Computed values

CaCu₂SiS₄ (space group I4̄2m, tetragonal), -0.8% uniaxial strain along [100] by DFT-HSE06 -> mean atomic volume 20 A^3/atom
MoNi₄ (space group I4/m, tetragonal), +1.5% biaxial strain in the (001) plane by DFT-r2SCAN -> mean atomic volume 11 A^3/atom [observed: unstrained MoNi4 (I4/m): volume 11.66 Å³/atom (diffraction)]